DFT (r2SCAN) gives rock-salt SrS (+1% uniaxial deformation along [001]) a volume of 27.8 Å^3/atom. In the lab, unstrained SrS (Fm-3m) shows a volume of 27.14 Å³/atom (diffraction).
DFT (r2SCAN) predicts that Ti2VTa2C5 (R-3m) (+1.5% biaxial strain in the (0001) plane, other dimensions held) has an average in-plane stress (σxx + σyy)/2 (tensile > 0) of 10.33 GPa.
LDA (VWN) gives a nanosheet of MoTe2 (remark: doubtful) an electronic DOS in a window of about ±0.2 eV centered on the Fermi energy of 0.201 states/eV per atom.
BLYP predicts that TaVO5 (P2/m, monoclinic) (under an applied pressure of 5 GPa) has a computed E_gap of 0.59 eV.
rev-vdW-DF2 gives SnS (P63/mmc) an electronic DOS in a window of about ±0.2 eV centered on the Fermi energy of 0.156 states/eV per atom, a mean carrier speed at the Fermi energy of 5.538 10⁵ m/s, a modulus of rigidity (Hill average) of 21.05 GPa, a Young's modulus E in the Hill approximation of 55.33 GPa, a total-energy difference E − E_Pnma of 115.3 meV atom⁻¹ and a νH of 0.314. In the lab, SnS (Pnma) shows a shear modulus of 14.5 GPa (ultrasonic pulse echo), a Young's modulus of 39.6 GPa (ultrasonic pulse echo) and a Poisson's ratio of 0.251 (polycrystal, 97% dense, ultrasonic longitudinal and transverse speeds).
hybrid DFT (HSE06) predicts that BSbO4 (I-4) has a computed minimum direct band gap of 4.844 eV.
rigid-ion Morse (force field) predicts that MgZnSc4O8 (F-43m, cubic) (+2.4% uniaxial deformation along [001]) has a volume of 12.0 Å^3/atom.
rev-vdW-DF2 predicts that SnSb2Te4 (R-3m, rhombohedral) ((0001) in-plane biaxial strain of -1.6%) has a strain along the (0001) plane normal of 1.881 %.